First-principles data

| crystal | space group | case | method | remark | result | measured |
|---|---|---|---|---|---|---|
| Pb2Cd2S3Te | Cm | -0.8% uniaxial strain along [010] | PBE0 | - | calculated E_g (direct) 2.328 eV | - |
| Sc2GaZr3N6 | #12 | - | vdW-DF3-opt2 | - | E_form -1.71 eV atom⁻¹ | - |
| wurtzite gallium nitride | - | ε_biax = +1% in the (10-10) plane | r2SCAN | - | atomic volume 11.6 A^3/atom | unstrained GaN (P63mc): volume 11.52 Å³/atom (diffraction) |
| MgInBr2Cl | #123 | uniaxial strain ∥ [110]: +3% | r2SCAN | - | atomic volume 28.2 A^3/atom | - |
| CrGaV2O8 | #12 | - | PBEsol | - | VRH shear modulus G 59.09 GPa; isotropic Young's modulus in the Voigt–Reuss–Hill (VRH) scheme 149.1 GPa; maximum site-projected spin moment 2.353 μB; Hill-averaged Poisson ratio 0.262; polycrystalline longitudinal sound velocity 6.559 km s⁻¹; transverse sound velocity v_t of the polycrystalline aggregate 3.725 km s⁻¹ | - |
| Nb4W3Mo2 | #164 | - | r2SCAN | - | density of states N(E) averaged over approximately E_F ± 0.2 eV 0.508 states/eV per atom | - |
| NiB | Cmcm | -4.5% uniaxial strain along [010], other dimensions held | HISS | without LO-TO splitting | highest phonon wavenumber at q = 0 (without LO–TO splitting) 857 cm-1 | - |
| La4In2O | #139 | - | PBEsol | - | elastic constant C33 67.13 GPa; elastic constant C44 7.53 GPa; Hill-averaged Poisson ratio 0.360; polycrystalline longitudinal sound velocity 3.484 km s⁻¹; transverse sound velocity v_t of the polycrystalline aggregate 1.631 km s⁻¹; Debye temperature (elastic) 178.5 K | - |